Compound & Space group & Case & measured & Functional & Result \\
\hline
ferruccite (NaBF4) & Cmcm & - & volume 12.11 Å³/atom (diffraction) & r²SCAN+D3(BJ)-ATM & atomic volume 11 Å³ per atom \\
CdBe$_{2}$S$_{2}$Se & Imm2 & uniaxial strain ∥ [100]: +1.6% & - & r²SCAN & a-axis length 3.708 angstrom; lattice constant b 11.30 angstrom; unit-cell parameter c 5.287 angstrom; mass per unit volume 4.099 g cm⁻³; nearest-neighbor distance averaged over all atoms 2.199 angstrom; smallest first-neighbour distance of selenium 2.241 angstrom \\